According to r2SCAN, BeSe (P63/mmc, hexagonal) has a compression modulus of 93 GPa. When BeSe (zinc blende (B3), F-43m) is measured, the bulk modulus is 92.2 GPa (powder, 300 K).

According to AMSET (on r2SCAN's bands), SrAl2O4 (P21) has an electron mobility in the photodiode of 21.7 cm²/(V s) and a photodiode hole mobility μh of 0.5 cm²/(V s).

At the HSE06 level, Na8CaPdSc4O12 (P-1) shows a calculated E_gap of 4.06 eV.

According to PBEsol, PbLa4Ti4O15 (P-3c1) has a static dielectric constant κ of 95.1.

According to r2SCAN, with independent particles, Al6La3O10Si6SrTh4 (R3m, rhombohedral) has an imaginary part of the film's refractive index at 365 nm of 1.97 and an index of refraction of the film at 365 nm of 3.14.

According to r2SCAN+rVV10, AlS8Ta4 (F-43m, cubic) has an enthalpy of formation of -1.23 eV atom⁻¹.

According to r2SCAN, Ag3AuBaCd(10-10) (P-6m2, hexagonal) has a specific surface energy of 0.69 J m⁻².

At the r2SCAN level, CDy8P6 (Fm-3m, cubic) shows a mass density of 7.09 g/cc, an energy above the lowest-energy combination of other phases of 22 meV/atom and an electronic density of states at the Fermi level N(EF) of 0.25 per eV per atom.

At the r2SCAN level, BaMgS4Si (Ama2, orthorhombic) shows a calculated E_gap of 3.73 eV.

At the r2SCAN+rVV10, harmonic level, Cl2Zn (P-3m1, trigonal) shows a minimum optical phonon frequency at q = 0 (r2SCAN, imaginary given as negative) of 133 cm^-1, a r2SCAN frequency of the highest-lying Γ phonon before the LO-TO correction of 263 cm^-1, a lowest cell-doubling phonon frequency (r2SCAN, negative if imaginary) of 25 cm^-1, a most negative vibrational frequency with the r2SCAN meta-GGA (0 if all frequencies are real) of 0 cm^-1, a maximum phonon energy ħω_max (r²SCAN) of 286 cm^-1 and a r²SCAN mean phonon frequency of 168 cm^-1.

At the r2SCAN level, Te2Zn (Pa-3, cubic) shows a volume of 27.1 Å³/atom.

According to HSE06+D3, CdO3Zn2 (Cmc21, orthorhombic) has a net magnetic moment μ of 0.00 μB/atom.

At the r2SCAN+rVV10 level, layered LiNbO2 shows a volume of 9.4 Å³/atom. In the lab, it shows a volume of 9.66 Å³/atom (diffraction).

At the r2SCAN level, Y2HfN3 (Immm) shows a volume of 13.4 Å³/atom.

At the r2SCAN level, AgRuO4 (I41/a) shows a maximum local magnetic moment of 0.10 μB and a spontaneous magnetization of 0.03 T.

At the Boltzmann equation in PBEsol level, CuS3TmZn (R3m, rhombohedral) (temperature: 300) shows an average lattice thermal conductivity at 300 K from the Boltzmann transport equation (PBEsol) of 8.54 W m-1 K-1, a lattice thermal conductivity along the least conductive direction at 300 K (BTE, PBEsol) of 6.55 W m-1 K-1, a lattice thermal conductivity anisotropy κ_max/κ_min at 300 K (PBEsol, BTE) of 1.46, an average fractional linewidth Γ/ω at T = 300 K from the phonon BTE with PBEsol force constants of 1.94 % and a relative contribution of phonon coherences to the lattice thermal conductivity at 300 K (BTE, PBEsol) of 1.69 %.

At the r2SCAN level, CRe3 (R-3c, rhombohedral) shows a compression modulus of 391 GPa.

At the r2SCAN+U level, Hg3VO4 (P-3) shows a mass density of 4.12 g/cc and an energy above the lowest-energy combination of other phases of 30 meV/atom.

According to HSE06, CaAl2TiN4 (R-3m) has a calculated E_gap of 1.31 eV.

According to r2SCAN, CrO4Sr(010) (P21/c, monoclinic) (spin-unpolarized) has a specific surface energy of 0.38 J m⁻².

At the r2SCAN+rVV10 level, the (031) surface of Nd2BiTe4 (Imma) shows a specific surface energy of 0.50 J m⁻².

At the r2SCAN level, TeZn (F-43m, cubic) shows a volume of 28.6 Å³/atom. In experiments on it, the volume is 28.08 Å³/atom (diffraction).

According to r2SCAN+U, BaCu2O4 (Fmmm, orthorhombic) has a volume of 16.0 Å³/atom.

According to r2SCAN+rVV10, Cs4Sb2Zn (R-3m, rhombohedral) has a calculated smallest valence-to-conduction band separation at the same k-point of 1.43 eV.

According to r2SCAN, Cu2SiTe3 (Cc, monoclinic) has an enthalpy of formation of -0.11 eV atom⁻¹.

According to r2SCAN, Ga4O8Si (C2/m, monoclinic) has a net magnetic moment μ of 0.00 μB/atom.

According to r2SCAN, S2TeZn3 (Cc, monoclinic) has an enthalpy of formation of -0.80 eV atom⁻¹.

At the r2SCAN level, β′-Mg9Si5(11-23) shows a specific surface energy of 0.87 J m⁻².

According to r2SCAN, InRb2Se4Tl (I-42m, tetragonal) has a net magnetic moment μ of 0.00 μB/atom.

According to r2SCAN, B3LaO6 (Pca21, orthorhombic) has a calculated smallest valence-to-conduction band separation at the same k-point of 5.39 eV.

At the Boltzmann equation in r2SCAN level, rock-salt MgO (temperature: 400, grain: 20) shows a Tr(κL)/3 at 400 K from DFT (r2SCAN) and the Boltzmann transport equation of 41.32 W m-1 K-1, a smallest principal value of the lattice thermal conductivity tensor at 400 K from the Boltzmann transport equation with r²SCAN of 41.32 W m-1 K-1, a ratio of maximum to minimum directional lattice thermal conductivity at 400 K from the Boltzmann transport equation with the r2SCAN functional of 1.00, an average frequency-normalised phonon linewidth at 400 K (Boltzmann transport, r2SCAN) of 1.11 %, a coherence fraction κC/(κP + κC) at 400 K from r2SCAN BTE calculations of 0.68 % and a r2SCAN-BTE mean phonon thermal conductivity κph at 400 K with 20 nm grains of 17.39 W m-1 K-1.

At the PBEsol level, Ni2Si2Th(112) (I4/mmm, tetragonal) (spin-unpolarized) shows a specific surface energy of 1.91 J m⁻².